With RPBE, we obtain for Sm$_3$Pd$_3$Bi$_4$ [I-43d, #220] (compare: mixture) (remark: 4f levels left out) a RPBE equilibrium volume of 26.48 Å³ per atom and a ΔE$_f$ (RPBE) of -0.756 eV per atom. Calculations on GdAgSn$_2$ [P4/mmm, #123] with r2SCAN meta-GGA yield a D$_{calc}$ of 8.79 g/cc, a signed distance to the hull of all other phases (positive above) of 50 meV atom⁻¹, a crystal binding energy relative to isolated atoms of 3.78 eV per atom and a total DOS at the Fermi energy of 0.39 per eV per atom. With r²SCAN+rVV10, we obtain for K$_4$PtTeSe$_4$ [Pmmm, #47] a net magnetization of 0.00 μB/atom. Calculations on BaCdO$_2$ [Pnma, #62] with HSE06 hybrid DFT yield a calculated minimum direct band gap of 2.39 eV. With r²SCANh, we obtain for PbMg(CO$_3$)$_2$ [R-3, #148] a calculated minimum direct band gap of 5.81 eV, a calculated E$_g$^SOC of 5.04 eV, a D$_{calc}$ of 5.05 g/cc and a signed distance to the hull of all other phases (positive above) of -2 meV atom⁻¹. Calculations on KNbWO$_6$ [Cc, #9] with r²SCAN+rVV10 yield a D$_{calc}$ of 4.88 g/cc and a crystal binding energy relative to isolated atoms of 6.30 eV per atom. With r2SCAN meta-GGA, we obtain for copper(III) fluoride (CuF$_3$) [R-3c, #167] a calculated minimum direct band gap of 1.88 eV. Calculations on La$_2$RuOsSi$_2$ [P-4m2, #115] with r2SCAN meta-GGA yield a net magnetization of 0.00 μB/atom. Calculations on rubidium tetrafluoroaluminate (RbAlF$_4$) [P4/mbm, #127] with r²SCAN+rVV10 yield an incompressibility of 57 GPa. With r2SCAN meta-GGA, we obtain for TaNF [P2$_1$/c, #14] a formation enthalpy of -1.97 eV per atom. With r²SCAN+U, we obtain for BaSrMn$_2$O$_6$ [P6$_3$/mmc, #194] a D$_{calc}$ of 5.86 g/cc and a signed distance to the hull of all other phases (positive above) of 3 meV atom⁻¹. Calculations on LiLu2CuTe4 [P3m1] with r²SCAN+rVV10 yield a net magnetization of 0.00 μB/atom. With r2SCAN meta-GGA, we obtain for silver(I) chloride (AgCl) [Pm-3m, #221] a D$_{calc}$ of 6.08 g/cc, a signed distance to the hull of all other phases (positive above) of 122 meV atom⁻¹ and a crystal binding energy relative to isolated atoms of 2.60 eV per atom. As measured, AgCl (Fm-3m) has a cohesive energy of 127 kcal/mol, or 2.75 eV per atom. As measured, AgCl (cerargyrite, Fm-3m) has a density of 5.6 g/cm³. Calculations on hafnium diselenide (HfSe$_2$) [Pnnm, #58] with DFT (PBE) yield a formation enthalpy of -1.19 eV per atom. Calculations on YPtBi [F-43m] with DFT (PBE) yield a mean atomic volume of 25.6 Å³ per atom. Calculations on Cs$_2$TlRuF$_6$ [Fm-3m, #225] with r2SCAN meta-GGA yield a G of 14 GPa and a modulus of elasticity of 38 GPa. Calculations on Mn2OIBr [I4mm] (transition: Néel) with r²SCAN fit to orders yield a mean-field Néel temperature T_N from energy mapping of 510 K, a Weiss constant from a fit to ordered spin states of -838 K, a magnon bandwidth W from a fit to the energies of magnetic configurations of 57 meV and a spin-wave velocity (total-energy mapping) of 14.8 km/s. Calculations on LiZnInP$_2$ [P-4m2, #115] with r2SCAN meta-GGA yield a calculated band-gap energy of 1.36 eV. Calculations on V$_2$OF$_5$ [P4cc, #103] (transition: Curie) with r²SCAN+rVV10 fit to orders yield a Weiss constant from a fit to ordered spin states of 123 K. With r2SCAN meta-GGA, we obtain for NpH3 [P63/mmc] a formation enthalpy of -0.56 eV per atom. Calculations on Sr2TaO3N [Cmcm] with r²SCANh yield a calculated band-gap energy of 2.00 eV. Calculations on TmLuO$_3$ [R32, #155] with DFT (PBEsol) yield a D$_{calc}$ of 9.67 g/cc. Calculations on NaSrIrH$_6$ [F-43m, #216] with HSE06 hybrid DFT yield a calculated band-gap energy of 4.75 eV. Calculations on NASICON-type Na$_3$Fe$_2$(PO$_4$)$_3$ [C2/c, #15] with r²SCAN+U yield a mean atomic volume of 11.9 Å³ per atom. Experimentally, it has a volume of 11.75 Å³/atom (diffraction). Calculations on Ba$_2$IrH$_5$ [I4mm, #107] with r2SCAN meta-GGA yield a mean atomic volume of 16.4 Å³ per atom. With r2SCAN meta-GGA, we obtain for Sc2Ni3Be7 [P6/mmm] a formation enthalpy of -0.27 eV per atom. Calculations on MnCo2PdN [P42/mmc] with r2SCAN meta-GGA yield a formation enthalpy of -0.20 eV per atom. Calculations on Cs$_2$AgWCl$_6$ [Fm-3m, #225] with r²SCAN+rVV10 yield a largest atom-resolved magnetic moment of 1.80 μ_B, a J$_s$ of 0.00 T and an E(lowest non-FM order) − E(FM) of -5.2 meV per magnetic atom. Calculations on potassium nickel trichloride (KNiCl$_3$) [Pnma, #62] with r²SCAN+U+rVV10 yield a maximum altermagnetic splitting ΔE$_{max}$ of 0.08 eV, an average altermagnetic spin splitting of 0.009 eV and a stabilization energy of the best altermagnetic state over the best non-altermagnetic state of 16.1 meV per magnetic atom. With DFT (PBE), we obtain for Eu$_3$O$_2$(OH)$_2$ [R-3m, #166] a formation enthalpy of -2.21 eV per atom. Calculations on KVBr$_3$ [P6$_3$/m, #176] with r2SCAN meta-GGA yield a net magnetization of 0.00 μB/atom. Calculations on Mn5FeAl2 [P-4m2] with r²SCAN+rVV10 yield a mean atomic volume of 12.9 Å³ per atom.